Calculated properties

Q: What does PET-OMAD-S (machine-learned potential) give for HgZnSeTe (No. 156) (-3% biaxial strain in the (001) plane)?
A: The V/N is 27.2 A^3/atom.

Task: estimate the MACE-MPA-0 (machine-learned potential) result for orthorhombic IrV.
Answer: V/N 13.7 A^3/atom
When it is measured, the volume is 13.67 Å³/atom (diffraction).

Q: What does r2SCAN+D3(BJ)-ATM give for GaAgSTe (No. 24)?
A: The V/N is 25.3 A^3/atom.

Task: estimate the HISS result for Al2AgCuCo4 (No. 65) (+3% biaxial strain in the (001) plane) (remark: doubtful: the run may have ended in a false, metastable or unconverged electronic or spin state).
Answer: V/N 13.6 A^3/atom

Q: What does HISS+SOC give for Zn4SnSb (P4/mmm)?
A: The V/N is 21.8 A^3/atom.

Task: estimate the OFR2 result for SnGe2Si5 (Pmm2) (-2.4% biaxial strain in the (100) plane).
Answer: V/N 21.4 A^3/atom

Task: estimate the SCAN+rVV10 result for CaGaN (P42/mmc).
Answer: V/N 16.7 A^3/atom
In experiments on CaGaN (P4/nmm), the volume is 16.05 Å³/atom (diffraction).

Q: What does MACE-MPA-0+D3(BJ) (machine-learned potential) give for In2TeSe (Cm) (remark: doubtful: it relaxed to a cell whose proportions differ from the given one's by over 8%)?
A: The V/N is 29.3 A^3/atom.

Q: What does HSE06 give for BaSrPdGa (R3m) (at 4 GPa)?
A: The V/N is 31.4 A^3/atom.

Task: estimate the HSE06 result for TaW5 (Cmmm).
Answer: V/N 16.1 A^3/atom

Task: estimate the HSE06 result for Cu2Ga2GeO6 (C2/m) (at 9 GPa).
Answer: V/N 11.1 A^3/atom

Task: estimate the GFN1-xTB (tight binding) result for Pb2SeTe (No. 166).
Answer: V/N 28.0 A^3/atom

Q: What does MACE-MPA-0 (machine-learned potential) give for Cr5Ti (No. 12)?
A: The V/N is 12.4 A^3/atom.

Task: estimate the SCAN+rVV10 result for PtIn2 (Fm-3m) (+1.5% uniaxial strain along [110]).
Answer: V/N 21.3 A^3/atom
As measured, unstrained PtIn2 (Fm-3m) has a volume of 21.48 Å³/atom (diffraction).

Q: What does HSE06 give for TaVGe4 (No. 12) (at 10 GPa)?
A: The V/N is 14.4 A^3/atom.

Task: estimate the GFN1-xTB (tight binding) result for Al4PAs3 (No. 25) (-3% uniaxial strain along [001]).
Answer: V/N 21.4 A^3/atom

Task: estimate the HISS result for ZnCaCs2As2 (No. 115).
Answer: V/N 32.4 A^3/atom

Q: What does r²SCAN give for In2CdBa2O6 (No. 12)?
A: The V/N is 17.6 A^3/atom.

Q: What does PET-OMAD-S (machine-learned potential) give for W2LaGe2C (No. 123)?
A: The V/N is 16.7 A^3/atom.

Q: What does MACE-MPA-0 (machine-learned potential) give for AlPtSr2 (No. 160) (+2% uniaxial strain along [11-20])?
A: The V/N is 34.2 A^3/atom.

Task: estimate the optB86b-vdW result for BaRuTe (P-6m2).
Answer: V/N 28.5 A^3/atom

Task: estimate the vdW-DF-cx result for Ni4BC (No. 123).
Answer: V/N 9.1 A^3/atom

Task: estimate the LDA result for KTaO3 (Pm-3m).
Answer: V/N 12.4 A^3/atom
In the lab, it shows a volume of 12.69 Å³/atom (298 K, diffraction).

Task: estimate the r²SCAN result for Cu2Ca2SiGe (No. 187) (remark: doubtful: it relaxed to a cell whose proportions differ from the given one's by over 8%).
Answer: V/N 20.5 A^3/atom

Task: estimate the r²SCAN result for Al3W (No. 221).
Answer: V/N 15.0 A^3/atom

Task: estimate the PBEsol result for CrB-type NiB.
Answer: V/N 7.8 A^3/atom
When NiB (Cmcm) is measured, the volume is 8.02 Å³/atom (diffraction).

Q: What does r²SCAN give for wurtzite-derived Mg2SbN3 (Cmc21) (-2.4% uniaxial strain along [001])?
A: The V/N is 13.3 A^3/atom.

Task: estimate the MACE-MPA-0 (machine-learned potential) result for Zn3Cd3S4Se2 (No. 156).
Answer: V/N 24.4 A^3/atom

Q: What does LDA give for Mg8Cu2AlZn (P422)?
A: The V/N is 18.5 A^3/atom.

Task: estimate the r²SCAN result for CuAuCs4As2 (No. 12) (+1.5% uniaxial strain along [100]).
Answer: V/N 35.9 A^3/atom

Task: estimate the optB86b-vdW result for ZnZr3 (No. 47).
Answer: V/N 20.2 A^3/atom

Q: What does MS0 give for Ca3BN3 (P4/mmm)?
A: The V/N is 14.8 A^3/atom.
In the lab, it shows a volume of 14.78 Å³/atom (diffraction).